Q: What does HSE06 give for Ti₂Ru₃PtAl₂ in I-4m2?
A: The formation enthalpy is -1.15 eV per atom.

Task: estimate the PBEsol result for MgHg2ZnTe4 in P3m1.
Answer: formation enthalpy -0.35 eV per atom

Task: estimate the PBEsol result for Hf₂Mo₂C₃N in Pmmm.
Answer: formation enthalpy -0.61 eV per atom

Q: What does r2SCAN+SOC give for rubidium cadmium chloride in P6₃/mmc?
A: The formation enthalpy is -1.74 eV per atom.
In the lab, RbCdCl3 (Pnma) shows a formation enthalpy of -856.3 kJ/mol (by solution calorimetry).

Task: estimate the r2SCAN result for VCr2 in I4/mmm.
Answer: formation enthalpy 0.08 eV per atom

Task: estimate the HSE06 result for V4Pt in R-3m.
Answer: formation enthalpy -0.36 eV per atom

Task: estimate the vdW-DF3-opt1 result for Na2TeI6 in P-31m.
Answer: formation enthalpy -0.97 eV per atom

Task: estimate the HSE06 result for Gd₃ZrO in P-4m2.
Answer: formation enthalpy -0.99 eV per atom

Q: What does vdW-DF2 give for Au₂CaSiS₄ in Pmn2₁?
A: The formation enthalpy is -0.87 eV per atom.

Task: estimate the LDA result for MnCdZnO₃ in P-3m1 (remark: not the ground state; doubtful: it includes the strain energy of another functional's geometry).
Answer: formation enthalpy -1.32 eV per atom

Task: estimate the PBEsol+D3(BJ) result for Li₂TlBiI₄Br₂ in P1.
Answer: formation enthalpy -1.28 eV per atom

Task: estimate the LDA result for V4ZnAlN2 in P-6m2.
Answer: formation enthalpy -1.07 eV per atom

Q: What does RPA@r2SCAN give for NaLi7O4 in Imm2?
A: The formation enthalpy is -1.87 eV per atom.

Task: estimate the optPBE-vdW result for Pd₉InSn₂ in P-3m1.
Answer: formation enthalpy -0.45 eV per atom

Q: What does MACE-MPA-0 (machine-learned potential) give for MgLa₂HfO₆ in R-3?
A: The formation enthalpy is -3.51 eV per atom.

Q: What does PET-OMat-S (machine-learned potential) give for In4Bi in P-3m1?
A: The formation enthalpy is 0.01 eV per atom.

Q: What does HSE06 give for Ag₂GaSn in P4/mmm (remark: doubtful: it includes the strain energy of another functional's geometry)?
A: The formation enthalpy is 0.07 eV per atom.

Q: What does r2SCAN give for MgRhZn in P-62m?
A: The formation enthalpy is -0.35 eV per atom.

Task: estimate the HSE06 result for Cs₃Li₃As₂ in R-3m.
Answer: formation enthalpy -0.55 eV per atom

Task: estimate the LAK result for Cs4BeAs2 in R-3m (remark: doubtful: it includes the strain energy of another functional's geometry).
Answer: formation enthalpy -0.51 eV per atom

Task: estimate the LDA result for ZnGa₂SnN₄ in I-42m.
Answer: formation enthalpy -0.47 eV per atom

Task: estimate the PET-MAD-S 1.6 (machine-learned potential) result for CaMgAu₂In₂ in P-3m1.
Answer: formation enthalpy -0.57 eV per atom

Q: What does HSE06 give for Ta₂WAl₉ in Fmmm (remark: doubtful: it includes the strain energy of another functional's geometry)?
A: The formation enthalpy is -0.31 eV per atom.

Q: What does PBEsol give for K₄HClBr₂ in P2/m?
A: The formation enthalpy is -1.46 eV per atom.